According to DFT (r2SCAN), SmMgCu in P-62m, #189 has a K_0 of 59 GPa.
At the r2SCANh level, Ag8MnGa7O8S8 in P1, #1 shows a highest magnetic moment on any atom of 3.39 μB and a J_s of 0.08 T.
At the GW (G0W0@r2SCAN) level, double perovskite tricalcium tungstate (start: r²SCAN) shows a calculated band-gap energy of 5.3 eV. As measured, it has a band gap of 3.6 eV (powder, diffuse reflectance).
According to DFT (r2SCAN), Y9Al in Cmmm, #65 has a magnetic moment of 0.0 μ_B/atom.
At the r2SCAN+rVV10 level, Cu2CdGeTe2Se2 in C2, #5 shows a K_0 of 60 GPa.
According to DFT (PBEsol), Cu34Ga11Al6 in R3m has an enthalpy of formation of -0.2 eV per atom.
At the r2SCAN+U level, Ni8CrNb15O48 in P1 shows a density of 5.58 g/cm³ and a decomposition energy (negative if stable) of 14 meV/atom.
At the r2SCAN+rVV10 level, V2SiTe4 in P-1 shows a K_0 of 36 GPa.
At the RPBE level, the (100) Ta2Mo16H3Te24 surface in P-1, #2 shows a ΔE_O (RPBE) of -0.51 eV, a ΔE_C (RPBE) of 3.65 eV and a DFT-RPBE ΔΔE_ads(C − O) of 4.17 eV.
At the DFT (r2SCAN) level, YZr2CN2 in P4/nmm, #129 shows a cell volume per atom of 13 Å3/atom.
At the a search for surface states (r2SCAN) level, Hf2N2Te in P42/nmc shows a calculated portion of the bandgap spanned by surface states of 0.12 eV, a calculated in-gap extent of occupied surface states above the bulk VBM of 0.03 eV and a calculated band gap narrowing due to unoccupied surface states of 0.09 eV.
According to r2SCAN+rVV10, HgZn2BeTe4 in P-42m, #111 has a calculated band-gap energy of 1.2 eV.
According to DFT (r2SCAN), the (123) Zn2BPN4 surface in I-4, #82 (remark: may be polar) has a surface energy per unit area of 2.1 J m⁻².
According to DFT (r2SCAN), BiScO3 (bismuth scandate) in R-3, #148 has an enthalpy of formation of -2.5 eV per atom.
At the r2SCAN+rVV10 level, K2NaInSb2 in Ibam, #72 shows a density of 3.77 g/cm³, a decomposition energy (negative if stable) of 16 meV/atom and an E_coh of 2.47 eV per atom. Experimentally, K2NaInSb2 (phase not stated) has a density of 3.784 g/cm³ (calculated from X-ray cell).
According to DFT (PBEsol), LaCo2Ge2 in I4/mmm, #139 has an enthalpy of formation of -0.6 eV per atom.